Computed values

## Ca₃SiO (Pm3̄m, no. 221)
MACE-MPA-0+D3(BJ) (machine-learned potential) results
bulk modulus: 66 GPa

## NbPdZn₂ (P4/mmm, no. 123)
PET-MAD-S 1.6 (machine-learned potential) results
bulk modulus: 137 GPa

## Co₃Zn (R3̄m, no. 166)
r2SCAN results
bulk modulus: 181 GPa

## MgAg₂TiS₄ (I4̄, no. 82)
PBEsol results
bulk modulus: 66 GPa

## TaGaOCl₄ (C2, no. 5)
rVV10 results
bulk modulus: 26 GPa

## La2CoAuC (P4/mmm)
HSE06 results
bulk modulus: 101 GPa

## IrRh3Cu3 (P63/m)
PBEsol results
bulk modulus: 244 GPa

## Hg₃S₂Se (Cc, no. 9)
Stillinger-Weber (force field) results
bulk modulus: 62 GPa

## HfZr₄In (P2/m, no. 10)
PBEsol results
bulk modulus: 104 GPa

## post-perovskite CaSnO₃
rigid-ion Morse (force field) results
bulk modulus: 151 GPa
measured: CaSnO3 (Pnma): bulk modulus = 163 GPa (high-pressure diffraction)

## Pd₆MnCoPt₂Ni₁₄ (Fmm2, no. 42)
PET-OMat-S (machine-learned potential) results
bulk modulus: 160 GPa

## ScZrRuGa (P4mm, no. 99)
PET-OMAD-S (machine-learned potential) results
bulk modulus: 120 GPa

## Cs2ZnSnTe2Se2 (C2)
PET-OMat-S (machine-learned potential) results
bulk modulus: 15 GPa

## InHf₂Zr₃N₄ (C2/m, no. 12)
PET-MAD-S 1.6 (machine-learned potential) results
bulk modulus: 165 GPa

## CuAgAu₂In₂Al₂Te₈ (C2, no. 5)
PET-OMAD-S (machine-learned potential) results
bulk modulus: 49 GPa

## Rb₄BeP₂ (R3̄m, no. 166)
PBEsol results
bulk modulus: 17 GPa

## Nb₂PtAl₃ (R3̄m, no. 166)
HSE06 results
bulk modulus: 183 GPa

## Cd₄Hg₂MgZnTe₈ (P1, no. 1)
PET-OMat-S+D3(BJ) (machine-learned potential) results
bulk modulus: 40 GPa

## V₃Ni (Pm3̄n, no. 223)
PBEsol results
bulk modulus: 218 GPa

## Pd5AuCu2 (I4/mmm)
PBEsol results
bulk modulus: 191 GPa

## Mg4TeS3 (Cm)
HSE06 results
bulk modulus: 52 GPa

## Co₃Cu₄ (R3̄m, no. 166)
PBEsol results
bulk modulus: 193 GPa

## Y₂Ni₂Se (R3̄m, no. 166)
PBEsol results
bulk modulus: 94 GPa

## Cu₃AgO₄ (Fmmm, no. 69)
SevenNet-0 (machine-learned potential) results
bulk modulus: 128 GPa